Task: estimate the PBEsol result for NaLiTaNbO6 (space group R3) (+1.5% biaxial strain in the (0001) plane).
Answer: electron band mass 0.96 m_e

Task: estimate the PBE result for ordered Ga0.5Al0.5Sb (space group #156) (-4.5% biaxial strain in the (11-20) plane).
Answer: volume per atom 28.4 A^3/atom

Task: estimate the r2SCAN result for Pb3ZrTi2O9 (space group Cmmm) (at 2 GPa).
Answer: electron band mass 0.75 m_e

Q: What does PBE give for LaCeH6 (space group R-3m)?
A: The a is 3.887 angstrom, the c lattice constant is 19.09 angstrom, the density is 5.686 g cm⁻³ and the mean nearest-neighbor separation is 2.357 angstrom.

Task: estimate the HSE06@PBE result for spinel germanium(IV) nitride.
Answer: calculated E_gap 3.35 eV

Q: What does PBEsol give for MnFeCo3Ni3 (space group #99) (remark: doubtful: it includes the strain energy of another functional's geometry)?
A: The ΔEf is 0.01 eV per atom.

Q: What does PBEsol give for MgZn6O7 (space group #160)?
A: The ΔEf is -1.63 eV per atom.

In the lab, unstrained Mg2SiO4 (forsterite, Pnma) shows a band gap of 8.4 eV (single crystal).
Q: What does HSE06@PBE give for forsterite (dimagnesium silicate) (space group #62) (+1.6% uniaxial strain along [100])?
A: The calculated E_gap is 6.70 eV.

Q: What does LDA give for ordered Mg0.5Zn0.5O (space group #160) (+2.4% biaxial strain in the (0001) plane)?
A: The energy relative to the unstrained structure is 10.78 meV per atom and the average of the two in-plane principal stresses (tension taken as positive) is 6.105 GPa.

Q: What does PBEsol give for cubic perovskite calcium tin oxide (space group #221)?
A: The electron band mass is 0.22 m_e.

Task: estimate the MACE-MPA-0 (machine-learned potential) result for BiRu2AsO6 (space group #146) (+1% biaxial strain in the (0001) plane) (remark: doubtful: it relaxed to a cell whose proportions differ from the given one's by over 8%).
Answer: volume per atom 12.9 A^3/atom

Task: estimate the LDA result for ScYN2 (space group #12).
Answer: volume per atom 12.5 A^3/atom

Q: What does PET-OMat-S (machine-learned potential) give for RuSi (space group P63/mmc) (started as NiAs type)?
A: The energy per atom referenced to the P213 structure is 231.5 meV per atom.

Q: What does LDA give for a sheet of HSnPS3?
A: The electron affinity (EA) is 3.92 eV.

Q: What does PBE give for Ba2SnTiO6 (space group #225) (remark: without LO-TO splitting)?
A: The highest Γ-point phonon frequency is 715 cm^-1.

In experiments on Y2O3 (Ia-3), the band gap is 5.6 eV (approximate value).
Q: What does PBE+D3(BJ)-ATM give for A-type Y2O3 (space group P-3m1)?
A: The calculated smallest valence-to-conduction band gap at the same k-point is 4.546 eV.

Task: estimate the PBEsol result for Ta3VSe16I2 (space group F222).
Answer: volume per atom 25.5 A^3/atom

Experimentally, unstrained HfSe2 (1T, P-3m1) has a smallest direct gap of 2.02 eV (reflectivity).
Task: estimate the r2SCAN+rVV10 result for CdI2-type hafnium(IV) selenide (+3% shear strain between [11-20] and [0001]).
Answer: calculated smallest valence-to-conduction band gap at the same k-point 1.725 eV

Task: estimate the PET-OMat-S+D3(BJ) (machine-learned potential) result for BaBeS2 (space group P3m1).
Answer: ΔEf -1.04 eV per atom

Q: What does EAM (force field) give for FeCo2Ni4Cu (space group #25)?
A: The bulk modulus K is 164 GPa.

Task: estimate the PBEsol result for Fe4Co5Pt (space group #65) (-1% uniaxial strain along [001]).
Answer: maximum distance from Fe to its first-shell neighbors 2.824 angstrom and mean strain normal to the load axis 0.349 %

Q: What does PET-MAD-S 1.6 (machine-learned potential) give for InScN2 (space group P3m1) (P3m1 order with 12% unlike pairs)?
A: The ΔE relative to the P3m1 ordered structure (25% unlike pairs) is -13.33 meV per atom.

Q: What does r2SCAN give for Ca4FeVO8 (space group #65)?
A: The maximum atom-resolved spin moment is 4.060 μ_B.

Task: estimate the PET-OMat-S (machine-learned potential) result for YRu2P2 (space group #139) (-1% uniaxial strain along [001]).
Answer: volume per atom 15.6 A^3/atom

Task: estimate the PET-OMat-S (machine-learned potential) result for HfMoN2 (space group #187).
Answer: bulk modulus K 298 GPa

Q: What does PBE give for CeAu4Si2 (space group #65) (+3% biaxial strain in the (100) plane) (remark: doubtful)?
A: The D(E) averaged from about 0.2 eV below to about 0.2 eV above EF is 1.295 states/eV per atom, the spin polarisation in the vicinity of the Fermi level is 69.13 % and the energy relative to the unstrained structure is 17.09 meV per atom.

Q: What does PBEsol give for B2NAs (space group #156)?
A: The density is 4.750 g cm⁻³, the mean nearest-neighbor separation is 1.720 angstrom, the a is 2.986 angstrom, the c lattice constant is 5.005 angstrom and the mean distance between the arsenic site and the 4 closest atoms is 1.969 angstrom.

Task: estimate the r2SCAN result for Zr3CN2 (space group C2/m) (C2/m order with 50% unlike pairs).
Answer: volume per atom 12.4 A^3/atom

Q: What does GFN1-xTB (tight binding) give for ordered CoGe0.25Si0.75 (space group #146)?
A: The lowest optical-branch frequency at the BZ center (negative for an imaginary mode) is 144.5 cm^-1.

Measurements on NiFe (alloy, Fm-3m) find a saturation moment per atom of 1.64 μB (magnetic induction).
Task: estimate the PBEsol result for NiFe (space group #166).
Answer: magnetic moment 1.61 Bohr magnetons per atom

Task: estimate the PET-MAD-S 1.6 (machine-learned potential) result for Sc2InB2N5 (space group #71).
Answer: volume per atom 10.1 A^3/atom

Task: estimate the PBE result for BC2N (space group Pmm2) (+1.5% uniaxial strain along [010]).
Answer: maximum distance from C to its first-shell neighbors 1.603 angstrom and mean strain normal to the load axis -0.112 %